Calculated properties

compound	symmetry	system	theory	remark	maximum zone-center phonon frequency (no LO-TO splitting) [1/cm]	measured
Rb4KH5	R-3m	-1% biaxial strain in the (0001) plane	DFT-PBEsol	without LO-TO splitting	751	-
alpha-quartz SiO$_{2}$	-	-	DFT-r2SCAN	without LO-TO splitting	1162	highest zone-centre phonon = 1157 cm⁻¹ (1.5 K, infrared reflectivity fit)
CdAg$_{2}$GeTe$_{2}$Se$_{2}$	#5	(100) biaxial strain, ε = +0.75%	DFT-r2SCAN	without LO-TO splitting	251	-
ScGeTe$_{3}$	#162	in the unit cell of ScSiTe$_{3}$	rVV10	without LO-TO splitting	273	-
Al$_{8}$CuRuW$_{2}$	#149	-	DFT-PBEsol	without LO-TO splitting	374	-
Ni$_{6}$SiAs	#123	-	DFT-HSE06	without LO-TO splitting	323	-
AgK$_{5}$O$_{2}$S	#123	-	DFT-HSE06	without LO-TO splitting	538	-
MoSi2-type AlAu$_{2}$	-	-	MACE-MPA-0 (machine-learned potential)	without LO-TO splitting	173	-
K3NaN4Br2	Cm	on the lattice of K3NaN4Cl2	PET-MAD-S 1.6 (machine-learned potential)	without LO-TO splitting	1931	-
PtSi$_{2}$	#225	-	MACE-MPA-0 (machine-learned potential)	without LO-TO splitting	241	-
alpha-MoB	-	ε$_{biax}$ = +1.6% in the (100) plane, all other strains zero	DFT-PBEsol	without LO-TO splitting	659	-
G-phase Al$_{12}$Mn	-	-	SevenNet-l3i5 (machine-learned potential)	without LO-TO splitting	323	-
ZnNiNa$_{2}$O$_{4}$	#10	-1.2% [100] uniaxial strain	DFT-r2SCAN	without LO-TO splitting	561	-
Ag$_{3}$Zn$_{2}$Sr	#191	-	DFT-PBEsol	without LO-TO splitting	200	-
ZrMoS4	Pm	+3% biaxial strain in the (001) plane	HSE06+D3(BJ)	without LO-TO splitting	408	-
AlFe$_{3}$	#225	-	PET-OMat-S (machine-learned potential)	without LO-TO splitting	353	-
In3Ga2P2Sb3	C2	-	DFT-PBEsol	without LO-TO splitting	331	-
GaYSc$_{2}$N$_{4}$	#12	-	DFT-PBEsol	without LO-TO splitting	629	-
Cu$_{2}$PbSrO$_{2}$Te$_{2}$	#156	-	r2SCAN+rVV10	without LO-TO splitting	505	-
IrHf	#123	-	optB88-vdW	without LO-TO splitting	132	-
Ru$_{6}$ZrSi$_{4}$	#187	-	MACE-MPA-0 (machine-learned potential)	without LO-TO splitting	382	-
Ga7As6P	I-4m2	-	DFT-PBEsol	without LO-TO splitting	350	-
ZrSn$_{2}$S$_{3}$Se$_{3}$	#156	pressurized to 2 GPa	r2SCAN+D3(BJ)	without LO-TO splitting	348	-
LiLaSTe	#166	ε$_{biax}$ = +1.5% in the (10$\bar{1}$0) plane, all other strains zero	DFT-HSE06	without LO-TO splitting	300	-